DFT results

Pd₃AgCu₂ in No. 123 by PBEsol → volume 13.9 Å³/atom
MgCd₂WO₆ in No. 146 by r2SCAN → volume 11.6 Å³/atom
HfNiRhIn in No. 216 by HSE06 (remark: without LO-TO splitting) → highest zone-center phonon frequency 177 cm-1
nickel monoboride in No. 62 by PET-OMAD-S (machine-learned potential) → bulk modulus 271 GPa
CaCuO₂ in No. 123 by SOGGA (remark: without LO-TO splitting) → highest zone-center phonon frequency 608 cm-1; vs measured: CaCuO2 (infinite-layer, P4/mmm): highest zone-centre phonon 573 cm⁻¹ (film, 300 K, infrared reflectivity)
CsRbCd₂Bi₂ in No. 99, on the lattice of CsRbMg2Bi2 by r2SCAN → density of states within about 0.2 eV of the Fermi level 0.082 states/eV per atom
MoNiAl in No. 187 by HSE06 (remark: doubtful) → formation energy -0.09 eV/atom
ZnPSeS2 in C2/m by HSE06+D3 → volume 21.3 Å³/atom
Hg₃Zn₂Al in No. 65 by vdW-DF-C09 (remark: doubtful: it relaxed to a cell whose proportions differ from the given one's by over 8%) → volume 17.8 Å³/atom
CuPbBi in F-43m by LDA → formation energy 0.13 eV/atom
AgSn in No. 63 by HISS → volume 22.1 Å³/atom
YGaTe₃ in No. 36 by HSE06+D3(BJ) → formation energy -0.99 eV/atom
Ca₂CuInS₄ in No. 121 by PET-MAD-S 1.6 (machine-learned potential) → elastic constant C44 6.55 GPa, Poisson's ratio (Hill average) 0.422
TiSi4C5 in I-4m2 by r2SCAN → theoretical smallest direct gap 1.317 eV
t-zirconium oxide, at 20 GPa by r2SCAN → lattice constant a 3.521 Å, lattice constant c 5.021 Å, density 6.574 g/cm³, mean distance to the nearest neighbour 2.074 Å, shortest distance from O to its first shell of neighbours 2.074 Å, longest distance from O to its first shell of neighbours 2.074 Å; vs measured: ZrO2 (tetragonal, P42/nmc) at ambient pressure: a = 5.11 Å (face-centred fluorite-type cell), density 6.1 g/cm³ (theoretical density)
V₂Pd₅Pt in No. 139 by HSE06 (remark: not the ground state) → elastic constant C13 138.1 GPa, elastic constant C33 260.4 GPa, elastic constant C44 106.5 GPa, largest spin moment on one atom 1.860 μB, Poisson's ratio (Hill average) 0.296, longitudinal speed of sound in a polycrystal 4.864 km/s